Task: estimate the GGA-PBEsol result for TaNb₅Mo₆ in Immm (+3% (100) biaxial strain).
Answer: volume 16.8 Å³ per atom

Task: estimate the PET-OMAD-S (machine-learned potential) result for PtTi in P4/mmm.
Answer: volume 15.0 Å³ per atom
When PtTi (Pm-3m) is measured, the volume is 16.26 Å³/atom (diffraction).

Task: estimate the r²SCAN result for CaCu3O4 in Cmmm (-0.5% uniaxial strain along [010]).
Answer: volume 12.0 Å³ per atom

Task: estimate the GGA-PBEsol result for CaC2 in P-1 (started as P-1 (form 2)).
Answer: volume 15.8 Å³ per atom
As measured, CaC2 (Pn-3m) has a volume of 15.68 Å³/atom (diffraction).

Task: estimate the MACE-MPA-0 (machine-learned potential) result for Ca₂TiGeO₆ in I4/m.
Answer: volume 11.1 Å³ per atom

Q: What does rVV10 give for GeBi2Te4 in R-3m (-2.4% uniaxial strain along [11-20])?
A: The volume is 33.6 Å³ per atom.
In the lab, unstrained GeBi2Te4 (R-3m) shows a volume of 29.61 Å³/atom (diffraction).

Task: estimate the GGA-PBEsol result for Be₁₂V in I4/mmm.
Answer: volume 8.2 Å³ per atom

Task: estimate the GGA-PBEsol result for BaPdZn₃ in Pm3̄m.
Answer: volume 22.8 Å³ per atom

Q: What does GGA-PBEsol give for LuOH in R3̄m?
A: The volume is 11.5 Å³ per atom.

Q: What does CHGNet 0.3.0 (machine-learned potential) give for Re2GaC in P63/mmc?
A: The volume is 12.7 Å³ per atom.

Task: estimate the GGA-PBEsol result for MnFe₃Al₂ in Cmmm (at a pressure of 2 GPa).
Answer: volume 11.1 Å³ per atom

Q: What does PET-OMat-S (machine-learned potential) give for Co in Fm3̄m (uniaxial strain ε = -2% along [001])?
A: The volume is 10.8 Å³ per atom.
When unstrained Co (Fm-3m) is measured, the volume is 11.17 Å³/atom (diffraction).